Calculated properties

According to r2SCAN+D3(BJ), skippenite (Bi2Se2Te) [R-3m] (-1.5% biaxial strain in the (0001) plane) has a calculated minimum direct band gap of 1.100 eV. As measured, unstrained Bi2Se2Te (alloy, R-3m) has a band gap of 0.25 eV (ARPES at 10-80 K).
According to r2SCAN, Sr4As2HBr [R-3m] has a calculated minimum direct band gap of 1.939 eV.
At the HSE06 level, BaSr2ZnSi2O8 [P-3m1] (-2.25% biaxial strain in the (11-20) plane, other dimensions held) shows a calculated minimum direct band gap of 6.833 eV.
At the PBEsol level, KTlAgTaSe4 [I222] (on the lattice of KTlInTaSe4) shows a calculated minimum direct band gap of 1.121 eV.
According to HSEsol, AlGa5P6 [P31m, trigonal] has a calculated minimum direct band gap of 2.225 eV.
According to HSE06, Cu2S3Sn [Imm2, orthorhombic] (pressure: 6 GPa) (remark: doubtful) has a calculated minimum direct band gap of 0.746 eV.
According to HSE12s, Xe [P63/mmc, hexagonal] (pressure: 3 GPa) has a calculated minimum direct band gap of 7.688 eV. Experimentally, Xe (Fm-3m) at ambient pressure has a band gap of 9.28 eV (experimental value quoted from Haensel et al.).
At the DD-r2SCANH level, LuO6Sc3 [R3, rhombohedral] (constrained to the LaSc3O6 lattice) shows a calculated minimum direct band gap of 6.853 eV.
According to B3LYP, ordered CaSn0.5Ge0.5Se2 [P2/m, monoclinic] has a calculated minimum direct band gap of 2.041 eV.
At the N12-SX level, HfO4Sn [Cmmm, orthorhombic] (pressure: 3 GPa) shows a calculated minimum direct band gap of 4.487 eV.
At the HSE06 level, CsO8RbS2Sr [R3m, rhombohedral] shows a calculated minimum direct band gap of 7.595 eV.
At the HSE06 level, alpha-AgGaO2 [R-3m, rhombohedral] (uniaxial strain ∥ [11-20]: +2%, transverse dimensions constant) shows a calculated minimum direct band gap of 3.365 eV, a strain energy per atom of 3.581 meV per atom and an applied uniaxial stress (σ > 0 for tension) of 4.634 GPa. When unstrained AgGaO2 (β, cristobalite structure, Pna21) is measured, the band gap is 2.18 eV.
According to CAM-B3LYP, ordered In0.2Ga0.2Al0.6N [R3m, rhombohedral] (ε_biax = -1.5% in the (0001) plane) (remark: doubtful: the k-mesh, or the interpolation on it, may be too coarse) has a calculated minimum direct band gap of 6.425 eV.
According to HSE06, Li2NaP2Y [P-3m1, trigonal] (constrained to the NaLi2AcP2 lattice) has a calculated minimum direct band gap of 2.047 eV.
According to MN12-SX, MgZn7S4Se4 [P3m1] has a calculated minimum direct band gap of 2.492 eV.
At the evGW0@r2SCAN level, AlCdSbSe [R3m, rhombohedral] (ε_biax = -3% in the (0001) plane) shows a calculated minimum direct band gap of 1.432 eV.
According to B1WC, BeLi2S4Sn [I-4, tetragonal] has a calculated minimum direct band gap of 3.613 eV.
At the DSH level, Cs2ZnH4 [I4/mmm] shows a calculated minimum direct band gap of 3.817 eV.
According to HSE06, Li3O4Ta [C2/m, monoclinic] (ε_biax = -1% in the (001) plane) has a calculated minimum direct band gap of 4.028 eV. Experimentally, unstrained Li3O4Ta (alloy, Fm-3m) has a smallest direct gap of 4.95 eV (diffuse reflectance).
At the PBEsol level, fergusonite YNbO4 [C2/c] shows a calculated minimum direct band gap of 3.746 eV. In the lab, it shows a band gap of 4.55 eV (monoclinic fergusonite, powder, UV-vis diffuse reflectance).
According to LDA, BeSe3Te2Zn4 [Imm2, orthorhombic] has a calculated minimum direct band gap of 1.229 eV.
According to DD-r2SCANH, In2S3 [R-3c] has a calculated minimum direct band gap of 2.011 eV. Experimentally, In2S3 (β, I41/amd) has a smallest direct gap of 2.0 eV (300 K, optical).
According to mBEEF, Ba3S5Si [I4/mcm, tetragonal] has a calculated minimum direct band gap of 3.071 eV.
According to r2SCAN+D3(BJ)-ATM, BiSb3SeTe5 [R3m, rhombohedral] has a calculated minimum direct band gap of 0.333 eV.